Task: estimate the DFT (PBEsol) result for Ni₃C (nickel carbide) in R3̄c, rhombohedral (+2% uniaxial strain along [11-20]) (remark: without LO-TO splitting).
Answer: highest zone-center phonon frequency 707 cm⁻¹

Task: estimate the DFT (PBEsol) result for PtTi₄ in R3̄m, rhombohedral (remark: without LO-TO splitting).
Answer: highest zone-center phonon frequency 260 cm⁻¹

Q: What does MACE-MPA-0+D3(BJ) (machine-learned potential) give for InScY₂N₄ in Pmmm, orthorhombic (remark: without LO-TO splitting)?
A: The highest zone-center phonon frequency is 582 cm⁻¹.

Task: estimate the DFT (PBEsol) result for Ge₅C in P3m1, trigonal (remark: without LO-TO splitting).
Answer: highest zone-center phonon frequency 621 cm⁻¹

Task: estimate the rev-vdW-DF2 result for PtN₂O₂ in R3̄m, rhombohedral (at 3 GPa) (remark: without LO-TO splitting).
Answer: highest zone-center phonon frequency 2345 cm⁻¹

Q: What does DFT-LDA give for PF3 in Ama2 (at 2 GPa) (remark: without LO-TO splitting)?
A: The highest zone-center phonon frequency is 831 cm⁻¹.

Q: What does DFT (PBEsol) give for Ga₁₂Mn in Im3̄, cubic (remark: without LO-TO splitting)?
A: The highest zone-center phonon frequency is 205 cm⁻¹.

Q: What does PET-OMAD-S (machine-learned potential) give for Sc2PBi in P63/mmc (+1% biaxial strain in the (11-20) plane) (remark: without LO-TO splitting)?
A: The highest zone-center phonon frequency is 335 cm⁻¹.

Task: estimate the DFT (PBEsol) result for Sr2Ag2PAs in P-6m2 (at 1 GPa) (remark: without LO-TO splitting).
Answer: highest zone-center phonon frequency 233 cm⁻¹

Q: What does HSE06 hybrid DFT give for La₂SrSe₂F₄ in I4/mmm, tetragonal (remark: without LO-TO splitting)?
A: The highest zone-center phonon frequency is 369 cm⁻¹.

Task: estimate the DFT (PBEsol) result for TiTaCN in Imm2, orthorhombic (remark: without LO-TO splitting).
Answer: highest zone-center phonon frequency 629 cm⁻¹

Q: What does CAM-B3LYP give for AuNaBa₂O₄ in P4/mmm, tetragonal (remark: without LO-TO splitting)?
A: The highest zone-center phonon frequency is 630 cm⁻¹.

Task: estimate the rVV10 result for LaH2Br in R-3m (remark: without LO-TO splitting).
Answer: highest zone-center phonon frequency 1079 cm⁻¹

Q: What does DFT (PBEsol) give for ReO3-type calcium hexafluorozirconate (remark: without LO-TO splitting)?
A: The highest zone-center phonon frequency is 622 cm⁻¹.
Measurements on CaZrF6 (Fm-3m) find a highest zone-centre phonon of 637 cm⁻¹ (powder, 295 K, micro-Raman).

Task: estimate the r2SCAN meta-GGA result for AgNi₃Ru₂ in P4/mmm, tetragonal (remark: without LO-TO splitting).
Answer: highest zone-center phonon frequency 255 cm⁻¹

Q: What does rVV10 give for Bi2Sb2SSeTe4 in Cm (remark: without LO-TO splitting)?
A: The highest zone-center phonon frequency is 195 cm⁻¹.